DFT results

Crystal, Space group, Case, Functional, Remark, Result, experiment
Fe2B, I4/mcm, at 4.5 GPa, MVS, -, DOS within ~0.2 eV of E_F 0.469 states/eV per atom; spin polarisation near the Fermi level -55.89 %; largest local spin magnetic moment μ_spin 2.415 μ_B, "Fe2B (tetragonal CuAl2-type, I4/mcm) at ambient pressure: ordered moment = 1.9 μB (for Fe)"
beryllium diphosphide, "P21/c, No. 14", -, DFT-PBEsol, -, orientationally averaged effective hole mass (harmonic average) 0.412 m0, -
intermetallic Y4Co2Sn5, "C2/m, No. 12", -, SevenNet-0 (machine-learned potential), -, volume 23.7 Å³ per atom, -
Pb2STe, Fddd, I-4m2 order, DFT-HSE06, -, lattice constant a 6.297 Å; unit-cell edge length c 12.43 Å; crystal density 7.739 g/cm³; ⟨d_NN⟩ 2.973 Å, -
Pb2SnTiO6 (lead tin titanium oxide), "Fm-3m, No. 225", -, MACE-MPA-0+D3(BJ) (machine-learned potential), -, incompressibility 169 GPa, -
intermetallic Ta2Rh3, "I4/mmm, No. 139", -, PET-OMat-S (machine-learned potential), -, lowest q = 0 optical phonon frequency ν_opt (minus sign if imaginary) 81.49 cm^-1, -
RuBi2AlO6, R-3, -, MACE-MPA-0 (machine-learned potential), -, incompressibility 113 GPa, -
CsRb2CdF5 (cesium rubidium cadmium fluoride), "Immm, No. 71", -, SCAN, -, theoretical E_g (direct) 5.120 eV, -
Ga2BNP2, Cm, -, MS0, doubtful: it includes the strain energy of another functional's geometry, enthalpy of formation -0.33 eV/atom, -
intermetallic YPt2Sn, "P63/mmc, No. 194", under uniaxial strain of -3% in the [1-100] direction, DFT-PBEsol, -, DOS within ~0.2 eV of E_F 0.442 states/eV per atom; E(ε) − E(0) 8.719 meV atom⁻¹; uniaxial stress σ (positive in tension) -4.772 GPa, -
TiAlCr2N4, Pmm2, at 4.5 GPa, DFT-PBEsol, -, volume 8.6 Å³ per atom, -
La5Y3Sb8, R-3m, -, DFT-PBEsol, -, enthalpy of formation -1.22 eV/atom, -
monoclinic KO3Cl, "P21/m, No. 11", -, DFT-PBEsol, -, static k value 5.1, "static permittivity = 5.1 (295 K, dielectric measurement at 2 MHz)"
barium magnesium tantalate, "P-3m1, No. 164", under 9 GPa pressure, DFT-r2SCAN, -, m_e* 0.69 m0, -
Y2ScInN (yttrium scandium indium nitride), "P4/mmm, No. 123", -, revTPSS, -, volume 20.6 Å³ per atom, -
intermetallic FeCoPd4Ni5, "Cm, No. 8", -, DFT-PBEsol, -, magnetic moment per atom 0.85 μB per atom, -
SrAu2Zn2, P4/nmm, -, DFT-PBEsol, -, volume 20.8 Å³ per atom, -
intermetallic AgCu4NiAl2, "Pm, No. 6", -, PET-OMat-S (machine-learned potential), -, lowest q = 0 optical phonon frequency ν_opt (minus sign if imaginary) 81.64 cm^-1, -
HfTiP, P-62m, -, rMS-RPBEl, -, optical reflectivity at a wavelength of 589 nm 62.31 %; index of refraction at 589 nm 2.950; imaginary refractive index (589 nm) 3.963; index of refraction at 193 nm 2.210; imaginary refractive index (193 nm) 2.286, -
La2CoGa8, P4/mmm, -, DFT-r2SCAN, -, DOS within ~0.4 eV of E_F 0.377 states/eV per atom, -
HfGeN2O, Cc, -1% biaxial strain in the (001) plane, PET-MAD-S 1.6+D3(BJ) (machine-learned potential), -, "E(ε) − E(0) 1.521 meV atom⁻¹; average in-plane normal stress (+ tensile, − compressive) -1.453 GPa", -
wurtzite cadmium sulfide, -, -, PET-OMat-S (machine-learned potential), -, Voigt–Reuss–Hill shear modulus 17.44 GPa; polycrystalline Young's modulus (Hill) 47.16 GPa; second-order elastic constant C11 77.25 GPa; second-order elastic constant C12 44.06 GPa; second-order elastic constant C13 37.21 GPa; second-order elastic constant C33 85.88 GPa, "shear modulus = 15 GPa (hexagonal, 293 K, polycrystal average from single-crystal data), Young's modulus = 45 GPa, C11 = 90.7 GPa, C12 = 54 GPa, C13 = 46.2 GPa (single crystal, 298 K), C33 = 93.6 GPa"
Ru7Co, Fm-3m, -1.6% biaxial strain in the (001) plane, DFT-HSE06, -, theoretical E_g 0.00 eV, -
CoAuInSb (cobalt gold indium antimonide), "Pm, No. 6", "Pm site ordering, fraction of unlike pairs = 50%", PET-OMat-S (machine-learned potential), -, ΔE vs. Pmn21 order -10.07 meV atom⁻¹, -